crystal & symmetry & theory & calculated band gap [eV] & experiment \\
\hline
orthorhombic ZnIBr & P222$_1$, orthorhombic & DD-RSH-CAM with spin-orbit coupling & 4.85 & - \\
orthorhombic Co$_3$SiP$_5$ & Pmn2$_1$, orthorhombic & r2SCAN & 0.00 & - \\
Bi2FeCrO6 & R3 & HSE06 & 2.65 & Bi2FeCrO6 (phase not stated): band gap = 1.5 eV (solar cell absorber, gap depends on Fe/Cr ordering) \\
LiBO2 & Ima2 & HSE06 & 6.36 & LiBO2 (P21/c): optical gap = 7.56 eV (vacuum-UV transmission cutoff) \\
tetragonal BaNbO$_2$N & P4mm, tetragonal & HSE06 & 2.74 & BaNbO2N (alloy, Pm-3m): band gap = 1.8 eV (optical absorption edge) \\
triclinic CsI(IO$_3$) & P-1, triclinic & r2SCAN+rVV10 & 2.22 & - \\
orthorhombic CuScCl$_4$ & Cmcm, orthorhombic & HSE06 & 2.74 & - \\
rhombohedral SnCN$_2$ & R-3m, rhombohedral & HSE06 & 1.03 & - \\
monoclinic potassium tetrabromozincate & P2$_1$/m, monoclinic & evGW0 & 6.78 & - \\
orthorhombic Ca$_3$In$_2$As$_4$ & Pnnm, orthorhombic & G0W0 with spin-orbit coupling & 1.04 & - \\
rhombohedral RbClF$_2$ & R-3m, rhombohedral & HSE06 & 5.42 & - \\
Ba2ScSbO6 & Fm-3m & HSE06 & 5.43 & band gap = 4.2 eV (powder, diffuse reflectance) \\
orthorhombic Nb$_2$SeSI$_2$ & Imm2, orthorhombic & r2SCAN+rVV10 & 0.37 & - \\
orthorhombic Ba$_2$BeP$_2$ & Ibam, orthorhombic & HSE06 & 1.09 & - \\
trigonal BaPb$_2$Cl$_6$ & P31m, trigonal & HSE06 & 4.08 & - \\
orthorhombic SnBrF & Pnma, orthorhombic & an optimally tuned hybrid with spin-orbit coupling & 4.57 & - \\
orthorhombic BaCa$_2$F$_6$ & Immm, orthorhombic & HSE06 & 8.87 & - \\
monoclinic CsCuTeO$_3$ & C2/m, monoclinic & HSE06 & 3.62 & - \\
rhombohedral Ca$_2$ScSbO$_6$ & R3, rhombohedral & G0W0 with spin-orbit coupling & 6.66 & - \\
orthorhombic LaLuSe$_3$ & Cmcm, orthorhombic & HSE06 & 1.11 & - \\
1T-TaS2 & P-3m1 & vdW-DF3-opt2 & 0.00 & - \\
Li2LuGa & Fm-3m & r2SCAN & 0.00 & - \\
Tl2MoSe4 & I-42m & HSE06 & 1.95 & - \\
cubic BaSrCaMoO$_6$ & F-43m, cubic & HSE06 & 3.52 & - \\